Simulation summary

| Compound | Space group | System | Theory | Remark | Result | experimental value |
|---|---|---|---|---|---|---|
| TaNbCN | #8 | - | DFT-PBEsol | - | cell parameter a 7.676 Å; b lattice parameter 2.976 Å; c 5.154 Å; crystal density 11.39 g/cm^3; mean distance to the closest neighbouring atom 2.213 Å; lattice parameter β (conventional cell) 132.1 degrees | - |
| SnSiO₄ | #3 | - | DFT-PBEsol | - | cell parameter a 5.752 Å; b lattice parameter 4.985 Å; c 9.319 Å; crystal density 3.931 g/cm^3; mean distance to the closest neighbouring atom 1.716 Å; lattice parameter β (conventional cell) 91.78 degrees | - |
| MoW₂Se₆ | - | 2D sheet | LDA+SOC | - | calculated direct band gap 1.356 eV | - |
| cubic calcium ruthenium trioxide | #221 | at 2.5 GPa | DFT-PBEsol | - | cell parameter a 3.847 Å; crystal density 5.518 g/cm^3; mean distance to the closest neighbouring atom 2.083 Å; Ru-site bond length averaged over the 6 nearest neighbours 1.923 Å | - |
| MgZn₃O₄ | #38 | -1.6% uniaxial deformation along [010] | DFT (r2SCAN) | - | strain energy per atom 1.110 meV atom⁻¹; uniaxial stress (tension positive) -1.875 GPa | - |
| Rb₂CoNi₃F₁₀ | #2 | - | DFT (r2SCAN) | - | magnetization M 0.6 Bohr magnetons per atom | - |
| Gd4Pt15Pd | P4/mmm | - | PBE+U | - | magnetization M 1.4 Bohr magnetons per atom | - |
| Pb2ZrTiO6 | P4/mmm | started as Cmmm | MS2 | - | energy relative to the P4/mmm phase 0.00 meV atom⁻¹ | - |
| Hf₂ZrSSe₅ | #156 | -0.8% (0001) biaxial strain | vdW-DF-C09 | - | volume per atom 24 Å³ per atom | - |
| InAlPSb | #160 | +4.5% (0001) biaxial strain | DFT (LDA) | - | volume per atom 28 Å³ per atom | - |
| La₄N₂Se₃ | #58 | - | MACE-MPA-0+D3(BJ) (machine-learned potential) | doubtful: it relaxed to a cell whose proportions differ from the given one's by over 8% | compression modulus 48 GPa | - |
| TiSnS₄ | #74 | -0.75% (100) biaxial strain | PET-OMAD-S (machine-learned potential) | - | strain energy per atom 0.716 meV atom⁻¹; average in-plane normal stress (+ tensile, − compressive) -0.721 GPa | - |
| Mg₄Zn₃O₇ | #12 | C2/m ordering, 48% unlike pairs | DFT-PBEsol | - | volume per atom 10 Å³ per atom | - |
| SrMgHfPbO₆ | #25 | - | SevenNet-0+D3(BJ) (machine-learned potential) | - | lowest zone-centre optic mode frequency (negative when imaginary) -103.3 1/cm | - |
| Sn2Si3Ge5 | I-4m2 | +3% biaxial strain in the (100) plane | MACE-MPA-0 (machine-learned potential) | - | volume per atom 25 Å³ per atom | - |
| Ti₂MoCN₂ | #164 | - | DFT (r2SCAN) | - | E_form -1.2 eV per atom | - |
| TiP-type zirconium monoarsenide | #194 | - | DFT-PBE | - | N(E) within ~0.2 eV of E_F 0.306 states/eV per atom | - |
| YHfNO₂ | #51 | - | HSE06@PBE | - | calculated direct band gap 2.364 eV | - |
| Ti₂S₂TeSe | #156 | - | PBE+D3(BJ) | - | N(E) within ~0.4 eV of E_F 0.382 states/eV per atom | - |
| Sn2GeSiO8 | Pm | - | SevenNet-l3i5 (machine-learned potential) | - | volume per atom 11 Å³ per atom | - |
| rutile germanium oxide | - | - | CHGNet 0.3.0 (machine-learned potential) | - | elastic constant C44 112.0 GPa; ν_H 0.272; longitudinal sound speed in the polycrystalline material 7.300 km s⁻¹; polycrystalline transverse sound velocity 4.085 km s⁻¹; Θ_D (elastic) 633.8 K | C44 = 161.5 GPa (single crystal, ultrasonics), Poisson's ratio = 0.26 (tetragonal, isotropic average), longitudinal speed of sound = 8.56 km/s (rutile, 293 K, Hill average of single-crystal elastic constants, ultrasonic pulse), transverse speed of sound = 4.9 km/s (rutile, 298 K), Debye temperature = 870 K (tetragonal) |
| TiZn₂ Laves phase | - | - | DFT-PBEsol | - | volume per atom 14 Å³ per atom | volume = 15.19 Å³/atom (diffraction) |
| TaWCo6 | P-6m2 | +2.4% uniaxial strain along [11-20] | DFT-PBE | - | N(E) within ~0.2 eV of E_F 0.964 states/eV per atom | - |
| W₂S₃Te | #44 | +0.5% uniaxial deformation along [100] | PBE+D3(BJ) | - | calculated E_gap 0.4 eV | - |
| CdGeNAs | #156 | - | DFT (LDA) | doubtful: it includes the strain energy of another functional's geometry | E_form 0.1 eV per atom | - |
| K₅AgTe₃ | #189 | - | DFT-PBEsol | doubtful | hole effective mass m_h* harmonically averaged over directions 3.357 m0 | - |
| Sr3CaCo2O6 | Cm | - | PBE+U | - | largest on-site spin moment 2.560 μ_B | - |
| Pt₂PdNiGe₄ | #6 | -1.5% uniaxial deformation along [001] | PET-OMat-S (machine-learned potential) | - | strain energy per atom 1.123 meV atom⁻¹; uniaxial stress (tension positive) -1.481 GPa | - |
| MnTi₂ZrO₆ | #146 | - | DFT (r2SCAN) | doubtful: it includes the strain energy of another functional's geometry | E_form -3.0 eV per atom | - |
| tantalum(V) oxide | #25 | - | DFT-PBEsol | - | cell parameter a 3.837 Å; b lattice parameter 7.308 Å; c 6.193 Å; crystal density 8.452 g/cm^3; mean distance to the closest neighbouring atom 1.935 Å | Ta2O5 (orthorhombic): density = 8.27 g/cm³ |
| GaBP₂ | #156 | +1% uniaxial deformation along [0001] | DFT-PBE | - | volume per atom 16 Å³ per atom | - |
| orthorhombic tridymite (SiO2) | C2221 | +1.5% uniaxial strain along [100] | DFT-PBEsol | - | volume per atom 16 Å³ per atom | unstrained SiO2 (C2221): volume = 15.08 Å³/atom (diffraction) |